Formula & Symmetry & Case & Functional & Remark & Volume per atom [A^3/atom] & experiment \\
\hline
ZnMg3S3Se & R3m & +1.5% biaxial strain in the (11-20) plane & r2SCAN+D4 & - & 22.9 & - \\
cesium calcium cadmium selenide (Cs2CaCd2Se4) & C2/m, no. 12 & - & BEEF-vdW & - & 34.2 & - \\
Mg4SiSn & P4/mmm, no. 123 & - & HSE06 hybrid DFT & - & 23.5 & - \\
PtGe2 & Pnnm & - & TPSS & - & 17.9 & volume 17.39 Å³/atom (diffraction) \\
Sn4CO & P2/m, no. 10 & - & WC & - & 19.6 & - \\
CsIS2O & Cm, no. 8 & - & r2SCAN meta-GGA & - & 30.2 & - \\
cesium gold rhodium chloride (CsAu2RhCl6) & R-3, no. 148 & - & MACE-MPA-0 (machine-learned potential) & - & 32.0 & - \\
lithium lanthanum yttrium selenide (Li2LaYSe4) & P2/m, no. 10 & - & WC & - & 23.7 & - \\
sodium lithium sulfide (NaLi3S2) & P-4m2, no. 115 & - & r2SCAN+D3(BJ) & - & 17.1 & - \\
magnesium lanthanum arsenide (Mg2LaAs2) & P-3m1, no. 164 & - & MS-PBEl & - & 24.3 & - \\
ZnInAsSe & R3m & - & GGA-PBEsol & - & 25.5 & - \\
In4Si3GeO14 & P1, no. 1 & - & GGA-PBEsol & doubtful: the cell isn't fully relaxed & 12.2 & - \\
manganese platinum germanide (Mn2PtGe) & P4/mmm, no. 123 & -1.2% [100] uniaxial strain & HSE06 hybrid DFT & - & 15.6 & - \\
Cu2HgIn2Se5 & Cm & - & HSE06 hybrid DFT & - & 25.7 & - \\
I3F & Cmc2_1, no. 36 & - & SCAN+rVV10 & - & 35.5 & - \\
Cs2Na2SeTe & P4mm, no. 99 & - & GGA-PBEsol & - & 35.8 & - \\